| formula | symmetry | system | theory | remark | result | lab value |
|---|---|---|---|---|---|---|
| HgSnBi2 | Fm-3m | - | HISS | - | density of states within about 0.4 eV of the Fermi level 0.489 states/eV per atom | - |
| KCN5O2 | Cc | -1.5% biaxial strain in the (001) plane | HSE | doubtful | electron effective mass 5.75 electron masses | - |
| RbNbCl6 | C2/m | - | PET-OMat-S (machine-learned potential) | without LO-TO splitting | highest zone-center phonon 348 cm⁻¹ | - |
| Al4Pt2Cr | No. 166 | - | optB88-vdW | doubtful: it includes the strain energy of another functional's geometry | formation energy -0.79 eV per atom | - |
| Br3F | No. 36 | - | LDA | - | hole mass (harmonic mean over directions) 3.195 m_e | - |
| C4H5N3O5 | No. 2 | -2.4% (001) biaxial strain | HSE06+D3(BJ) | - | volume 9.8 Å³ per atom | unstrained C4H5N3O5 (P-1): volume = 9.84 Å³/atom (170 K, diffraction) |
| Rh3Li2NaS6 | No. 148 | under uniaxial strain of +0.8% in the [0001] direction | WC | - | calculated smallest direct gap 0.972 eV | - |
| V4ZnC2As | P-6m2 | +1.5% uniaxial strain along [11-20] | PET-MAD-S 1.6 (machine-learned potential) | - | volume 11.8 Å³ per atom | - |
| C6FCl2N3O6 | C2 | at 1.5 GPa | HSE06+D3 | - | electron effective mass 2.79 electron masses | - |
| FeTe | P63/mmc | - | LDA | - | density of states within about 0.2 eV of the Fermi level 1.178 states/eV per atom; mean Fermi velocity 2.773 10⁵ m/s; spin polarisation near the Fermi level -49.17 %; largest spin moment on one atom 2.281 μB | FeTe (P4/nmm): ordered moment = 2 μB (for Fe, approximate, slightly off-stoichiometric) |
| Hf2VS4Te2 | Cm | - | r2SCAN+SOC | - | calculated band gap 0.00 eV | - |
| Al4CoZnO8 | No. 216 | - | GGA-PBEsol | - | electron effective mass 2.65 electron masses | - |
| GaSc2YN4 | No. 47 | - | r²SCAN | without LO-TO splitting | highest zone-center phonon 624 cm⁻¹ | - |
| AgCNS | No. 15 | [100], [010] shear strain component = +4.5% | evGW0@r2SCAN | - | calculated smallest direct gap 4.193 eV | - |
| TiGe3 | No. 63 | cell parameters taken from ScGe3 | GGA-PBEsol | - | calculated band gap 0.00 eV | - |
| AlInSc3N5 | No. 160 | - | GGA-PBEsol | - | hole mass (harmonic mean over directions) 0.629 m_e | - |
| Be3MgS3Se | No. 25 | - | mBEEF | - | calculated band gap 3.63 eV | - |
| Ag4Au5Zn | P2/m | - | GGA-PBEsol | - | volume 16.5 Å³ per atom | - |
| Co5NbTi4 | No. 123 | under an applied pressure of 16 GPa | MACE-MPA-0 (machine-learned potential) | - | volume 12.4 Å³ per atom | - |
| AlY3Mg2 | No. 164 | - | GGA-PBEsol | - | volume 25.0 Å³ per atom | - |
| Sn2Cu2YCa | No. 164 | - | rev-vdW-DF2 | - | volume 22.8 Å³ per atom | - |
| Co2Ru3 | No. 139 | under uniaxial strain of +1.2% in the [001] direction | HSEsol | doubtful | magnetic moment 1.18 μB per atom | - |
| AgYO3 | No. 167 | - | WC | - | formation energy -1.69 eV per atom | - |
| C4H6N2Te2Ge | No. 59 | - | r2SCAN+D3(BJ) | - | electron effective mass 1.17 electron masses | - |
| Zn8Pt | No. 139 | - | SOGGA11 | - | volume 15.4 Å³ per atom | - |
| SnCa4GeS6 | No. 12 | - | HSE | - | mean distance from the S site to its 6 nearest neighbours 2.845 Å | - |
| Al3Mo4 | No. 69 | - | BEEF-vdW | - | density of states within about 0.2 eV of the Fermi level 0.571 states/eV per atom | - |
| C4H20B4I2N2O6 | No. 2 | under an applied pressure of 3 GPa | rev-vdW-DF2 | doubtful | hole mass (harmonic mean over directions) 5.631 m_e | - |
| Fe7Nb6 | No. 166 | under an applied pressure of 2 GPa | GGA-PBEsol | - | density of states within about 0.4 eV of the Fermi level 1.196 states/eV per atom; spin polarisation near the Fermi level -7.27 %; largest spin moment on one atom 1.205 μB | - |
| NiRh2Cs2S4 | No. 67 | -2.4% biaxial strain parallel to (001), zero out-of-plane strain | GGA-PBEsol | - | energy relative to the unstrained cell 6.773 meV/atom; mean in-plane stress, positive in tension -1.951 GPa | - |
| Pb2SrBaS4 | No. 10 | cell parameters taken from BaSrPb2Se4 | r²SCAN | - | elastic Debye temperature 225.6 K | - |
| V2Mo2SeTe7 | P3m1 | - | rev-vdW-DF2 | - | magnetic moment 0.14 μB per atom | - |